* rock-salt sodium fluoride: DFT-LDA G_VRH 37.08 GPa, VRH-averaged elastic modulus E 92.63 GPa, single-crystal elastic constant C11 135.0 GPa, single-crystal elastic constant C12 24.77 GPa, single-crystal elastic constant C44 28.29 GPa [expt.: shear modulus = 31 GPa (polycrystal, 298 K), Young's modulus = 76 GPa, C11 = 97 GPa (cubic, single crystal, 298 K), C12 = 24.2 GPa (single crystal), C44 = 28.1 GPa (295 K)]
* B2 cesium chloride: PET-OMAD-S (machine-learned potential) G_VRH 10.53 GPa, VRH-averaged elastic modulus E 26.43 GPa, single-crystal elastic constant C11 36.80 GPa, single-crystal elastic constant C12 8.64 GPa, single-crystal elastic constant C44 8.65 GPa, Poisson's ratio (Hill) 0.256 [expt.: shear modulus = 10.1 GPa, Young's modulus = 25 GPa (cubic, polycrystal, 293 K), C11 = 36.4 GPa (single crystal, 293 K, ultrasonic), C12 = 8.82 GPa (CsCl type, single crystal, 298 K, adiabatic), C44 = 8.17 GPa (single crystal, 286 K), Poisson's ratio = 0.27 (cubic, polycrystal, 293 K)]
* BPS4 (I-4): MACE-MPA-0 (machine-learned potential) G_VRH 21.78 GPa, VRH-averaged elastic modulus E 54.15 GPa, single-crystal elastic constant C11 67.66 GPa, single-crystal elastic constant C12 6.39 GPa, single-crystal elastic constant C13 27.96 GPa, single-crystal elastic constant C33 57.70 GPa
* CdZn2Se3 (I-4m2): DFT (PBEsol) G_VRH 22.96 GPa, VRH-averaged elastic modulus E 61.16 GPa, single-crystal elastic constant C11 96.99 GPa, single-crystal elastic constant C12 31.90 GPa, single-crystal elastic constant C13 51.31 GPa
* antifluorite Na2S (Fm-3m): PET-OMAD-S (machine-learned potential) G_VRH 15.95 GPa, VRH-averaged elastic modulus E 40.27 GPa, single-crystal elastic constant C11 50.78 GPa, single-crystal elastic constant C12 16.93 GPa, single-crystal elastic constant C44 15.34 GPa, Poisson's ratio (Hill) 0.262 [expt.: C11 = 81.4 GPa (antifluorite), C12 = 33.4 GPa (antifluorite), C44 = 21.3 GPa (antifluorite)]
* half-Heusler lithium zinc nitride: DFT (PBEsol) G_VRH 93.75 GPa, VRH-averaged elastic modulus E 225.8 GPa, single-crystal elastic constant C11 292.9 GPa, single-crystal elastic constant C12 44.47 GPa, single-crystal elastic constant C44 77.55 GPa
* rock-salt lead selenide (Fm-3m, No. 225), external pressure of 8 GPa: DFT (PBEsol) G_VRH 37.03 GPa, VRH-averaged elastic modulus E 97.38 GPa, single-crystal elastic constant C11 227.6 GPa, single-crystal elastic constant C12 17.84 GPa, single-crystal elastic constant C44 15.14 GPa, Poisson's ratio (Hill) 0.315 [expt.: PbSe (Fm-3m) at ambient pressure: C11 = 124 GPa (300 K), Poisson's ratio = 0.27 (polycrystal, PECS sintered); PbSe (cubic, Fm-3m) at ambient pressure: C44 = 16 GPa; PbSe (rock salt, Fm-3m) at ambient pressure: shear modulus = 25.3 GPa (ultrasonic sound velocity), Young's modulus = 65.2 GPa (ultrasonic sound velocity), C12 = 19.3 GPa (298 K)]
* RbCl (R-3m): PET-OMAD-S (machine-learned potential) G_VRH 11.35 GPa, VRH-averaged elastic modulus E 28.57 GPa, frequency of the highest optical mode at Γ in the computed cell 123.2 cm^-1, Poisson's ratio (Hill) 0.259, longitudinal wave velocity of the polycrystalline aggregate 3.194 km s⁻¹, speed of sound (shear waves, polycrystal) 1.822 km s⁻¹ [expt.: RbCl (Fm-3m): Young's modulus = 19 GPa (polycrystal, 298 K), longitudinal speed of sound = 3.08 km/s (at 298 K); RbCl (rock salt, Fm-3m): shear modulus = 7.64 GPa (300 K, Hill average of single-crystal elastic constants, ultrasonic pulse), Poisson's ratio = 0.295 (298 K, Hill average of single-crystal elastic constants, ultrasonic pulse), transverse speed of sound = 1.643 km/s (295 K, Hill average from single-crystal stiffnesses, ultrasonic pulse)]
* Zn4Te3O (P-43m, No. 215): DFT (PBEsol) G_VRH 18.08 GPa, VRH-averaged elastic modulus E 49.50 GPa, frequency of the highest optical mode at Γ in the computed cell 341.6 cm^-1, formation energy referenced to the F-43m phases of ZnTe and ZnO 188.8 meV per atom, Poisson's ratio (Hill) 0.369, longitudinal wave velocity of the polycrystalline aggregate 3.823 km s⁻¹
* ordered LaSb0.5P0.5 (P4/mmm, No. 123): DFT (PBEsol) G_VRH 37.20 GPa, VRH-averaged elastic modulus E 93.84 GPa, frequency of the highest optical mode at Γ in the computed cell 169.8 cm^-1, formation energy referenced to the Fm-3m phases of LaP and LaSb 92.00 meV per atom, Poisson's ratio (Hill) 0.261, longitudinal wave velocity of the polycrystalline aggregate 4.412 km s⁻¹
* Rb3NaBr4 (Pm-3m): PET-OMAD-S (machine-learned potential) G_VRH 7.77 GPa, VRH-averaged elastic modulus E 19.94 GPa, frequency of the highest optical mode at Γ in the computed cell 106.0 cm^-1, Poisson's ratio (Hill) 0.282, longitudinal wave velocity of the polycrystalline aggregate 2.777 km s⁻¹, speed of sound (shear waves, polycrystal) 1.530 km s⁻¹
* GaBP2 (P3m1, No. 156): MACE-MPA-0+D3(BJ) (machine-learned potential) G_VRH 48.22 GPa, VRH-averaged elastic modulus E 125.8 GPa, single-crystal elastic constant C11 140.4 GPa, single-crystal elastic constant C12 63.05 GPa, single-crystal elastic constant C13 82.57 GPa, single-crystal elastic constant C33 294.3 GPa